Q: What does MACE-MPA-0 (machine-learned potential) give for 27R-carborundum (+3% uniaxial strain along [0001])?
A: The E_strain is 14.89 meV atom⁻¹ and the longitudinal stress in uniaxial tension (+) or compression (−) is 14.73 GPa.

Q: What does GW (G0W0@LDA) give for gamma-diindium trisulfide?
A: The calculated minimum direct band gap is 1.810 eV.
Measurements on In2S3 (β, I41/amd) find a smallest direct gap of 2.03 eV (300 K, optical).

Q: What does MACE-MPA-0 (machine-learned potential) give for Li6NiPb2 (space group P-62m)?
A: The C44 is 7.80 GPa, the ν (Hill average) is 0.296, the polycrystalline longitudinal sound velocity is 2.983 km/s, the speed of sound (shear waves, polycrystal) is 1.606 km/s and the elastic Debye temperature θD is 201.0 K.

Task: estimate the HSE06 result for rock-salt BaS (space group Fm-3m) (at 1 GPa).
Answer: calculated band gap 3.15 eV
Experimentally, BaS (Fm-3m) at ambient pressure has a band gap of 4.0 eV.

Q: What does r2SCAN+rVV10 give for TiSi3O8 (space group P3m1, #156)?
A: The calculated band gap is 4.73 eV.

Task: estimate the PBE result for Al5CoMoTi (space group P4/mmm, #123) (remark: without LO-TO splitting).
Answer: highest optical phonon frequency at Γ 376 cm-1

Task: estimate the PBE+U result for VSnFeO6 (space group P42nm, #102).
Answer: net magnetic moment μ 0.00 μB per atom

Task: estimate the MACE-MPA-0 (machine-learned potential) result for vanadium(II) oxide (space group I4/mmm, #139) (at 2 GPa).
Answer: average volume per atom 10.9 Å³/atom
Experimentally, VO (Fm-3m) at ambient pressure has a volume of 8.74 Å³/atom (diffraction).